First-principles data

Mn1 O2 Zn1 (P3m1) by rigid-ion Morse (force field) (remark: not the ground state) -> elastic constant C44 29.73 GPa, Poisson's ratio (Hill average) 0.390, longitudinal speed of sound in a polycrystal 5.452 km/s, transverse speed of sound in a polycrystal 2.313 km/s, elastic Debye temperature 333.7 K
Ga4 Se3 Te1 (P3m1) by PBEsol+D3(BJ) -> hole mass (harmonic mean over directions) 0.133 m_e
MoSeTe, sheet by r²SCAN (remark: doubtful) -> electron affinity 4.21 eV
CdCl2-type NiCl$_{2}$ by LDA -> hole mass (harmonic mean over directions) 1.220 m_e, largest spin moment on one atom 1.415 μB [measured: ordered moment = 2.11 μB (for Ni)]
O2 Ti1 (C222$_{1}$) by r²SCAN -> volume 24.2 Å³/atom [measured: O2 Ti1 (P42/mnm): volume = 10.40 Å³/atom (diffraction)]
Mo1 S4 W1 (P$\bar{6}$m2), biaxial ε$_{∥}$ = -2%, (0001) plane by GFN1-xTB (tight binding) (remark: doubtful: it relaxed to a cell whose proportions differ from the given one's by over 8%) -> volume 16.7 Å³/atom
Cl1 F1 Pb1 (P6$_{3}$/mmc), uniaxial [0001] strain of -0.5% by HSE -> computed smallest direct gap 4.627 eV [measured: unstrained Cl1 F1 Pb1 (P4/nmm): optical gap = 4.59 eV (single crystal, transmission edge)]
BaBiO3 (Pm-3m) by r²SCAN -> density of states within about 0.2 eV of the Fermi level 0.153 states/eV per atom
RbAlSiO4 (P63) by LDA -> computed band gap 4.33 eV
C1 Ti1 (P3m1) by GGA-PBE -> volume 11.4 Å³/atom [measured: C1 Ti1 (Fm-3m): volume = 10.13 Å³/atom (diffraction)]
Ge1 O8 Si3 (Immm), biaxial ε$_{∥}$ = +0.75%, (001) plane by rigid-ion Morse (force field) -> volume 8.7 Å³/atom
In2AlN3 (I-4m2) by MACE-MPA-0+D3(BJ) (machine-learned potential) -> formation energy -0.49 eV/atom
Zr2TiSiO8 (Cmm2) by MACE-MPA-0 (machine-learned potential) -> volume 11.2 Å³/atom
orthorhombic InS (Pnnm) by GGA-PBEsol -> lowest optical phonon at the zone centre (negative if imaginary) 42.03 cm⁻¹
Ge4 Pb1 Se5 (I4/mmm) by PET-OMat-S (machine-learned potential) -> formation energy -0.24 eV/atom
C7 Hf5 Zr2 (C2/m), (100) plane strained biaxially by -3%, remaining dimensions unchanged by PET-OMAD-S (machine-learned potential) -> energy relative to the unstrained cell 39.57 meV/atom, mean in-plane stress, positive in tension -18.52 GPa
Fe1 O1 (Fm$\bar{3}$m), biaxial ε$_{∥}$ = -2%, (001) plane by LDA (remark: doubtful) -> density of states within about 0.2 eV of the Fermi level 0.966 states/eV per atom, spin polarisation near the Fermi level -47.20 %
Cu3CoNi2P3 (Amm2), -1% biaxial strain in the (010) plane by vdW-DF-C09 -> density of states at the Fermi level 0.504 states/eV per atom, energy relative to the unstrained cell 1.585 meV/atom, mean in-plane stress, positive in tension -2.135 GPa
Al1 Ca1 Li1 P2 (Pmmm), biaxial ε$_{∥}$ = -1.5%, (001) plane by GGA-PBE -> volume 23.9 Å³/atom
Cd1 Cs2 O6 Te2 (R$\bar{3}$m) by SevenNet-0+D3(BJ) (machine-learned potential) -> shear modulus (Hill average) 16.31 GPa, Young's modulus (Hill average) 43.34 GPa, elastic constant C11 75.43 GPa, elastic constant C12 34.05 GPa, elastic constant C13 24.46 GPa, elastic constant C33 65.29 GPa
LaPd2Ge2 (I4/mmm) by r2SCAN+rVV10 -> computed band gap 0.00 eV [measured: band gap = 0 eV (a metal, no gap)]
InGaN2 (P3m1), -1.5% biaxial strain in the (11-20) plane by r²SCAN -> hole mass (harmonic mean over directions) 0.263 m_e, energy relative to the unstrained cell 5.525 meV/atom, mean in-plane stress, positive in tension -4.510 GPa
Li2Ag (P6/mmm) by GGA-PBEsol -> density 4.316 g/cm³, mean distance to the nearest neighbour 2.624 Å, lattice constant a 4.430 Å, lattice constant c 2.757 Å, mean distance from the Ag site to its 14 nearest neighbours 2.884 Å
Cd1 Cl6 Ge1, atomically thin sheet by GGA-PBE -> mean distance to the nearest neighbour 2.378 Å, height between the outermost atoms 2.756 Å, lattice constant a 6.467 Å, mean distance from the Ge site to its 6 nearest neighbours 2.339 Å